Computed values

| Crystal | Symmetry | System | Functional | Remark | Result | measured |
|---|---|---|---|---|---|---|
| K4BePAs | R3m | neutral P-on-Be antisite, 28-atom cell | GGA-PBE | - | maximum spin magnetic moment on a single atom 0.165 μ_B | - |
| CoNiBr4 | C2/m, #12 | - | PBE+U | - | maximum spin magnetic moment on a single atom 2.591 μ_B | - |
| cobalt metavanadate | C2/m, #12 | neutral F interstitial, 27-atom simulation cell | GGA-PBEsol | - | maximum spin magnetic moment on a single atom 2.494 μ_B | - |
| KLiSnN2 | P-4m2, #115 | In dopant on a Sn site, with 16.7% indium | r²SCAN | - | maximum spin magnetic moment on a single atom 0.143 μ_B | - |
| ilmenite-type nickel titanate | - | - | GGA-PBEsol | - | maximum spin magnetic moment on a single atom 1.538 μ_B | ordered moment = 2.25 μB (for Ni) |
| Y2TiNiO6 | P21/c, #14 | - | GGA-PBE | - | maximum spin magnetic moment on a single atom 1.527 μ_B; energy of mixing ΔE_mix (reference states: YTiO3 and YNiO3, both in space group Pnma) -163.3 meV per atom | - |
| NaLiMn2S4 | Pmm2 | - | r²SCAN | not the ground state | maximum spin magnetic moment on a single atom 4.024 μ_B | - |
| CuZn2As2O8 | P-1, #2 | (001) surface, 18.8-Å-thick slab | PBEsol0 | - | maximum spin magnetic moment on a single atom 0.753 μ_B | - |
| MgHgSeTe | R3m | Tl substituting for Hg, 14.3% Tl | HSEsol | - | maximum spin magnetic moment on a single atom 0.109 μ_B | - |
| europium hexaboride | Pm-3m, #221 | - | r2SCAN+D4 | - | maximum spin magnetic moment on a single atom 6.731 μ_B | - |
| Na2NiAlF7 | Imma, #74 | - | HSE06 | - | maximum spin magnetic moment on a single atom 1.759 μ_B | Na2NiAlF7 (phase not stated): ordered moment = 1.1 μB (for Ni, 4.2 K, neutron diffraction) |
| rock-salt rubidium chloride | Fm-3m, #225 | neutral Cl interstitial, 32-atom simulation cell | GGA-PBEsol | - | maximum spin magnetic moment on a single atom 0.324 μ_B | - |
| Co5O8 | F-43m, #216 | - | GGA-PBEsol | - | maximum spin magnetic moment on a single atom 2.524 μ_B | - |
| SrCoNiAs2 | I-4m2, #119 | (100) surface, 8.1-Å-thick slab | GGA-PBE | doubtful | maximum spin magnetic moment on a single atom 0.533 μ_B | - |
| AlSb | P3m1 | Sn substituting for Al, 1 in 18 | HSE06+D3(BJ) | - | maximum spin magnetic moment on a single atom 0.141 μ_B | - |
| rutile-type manganese(II) fluoride | - | (001) surface, 5.0-Å-thick slab | WC | not the ground state | maximum spin magnetic moment on a single atom 4.478 μ_B | - |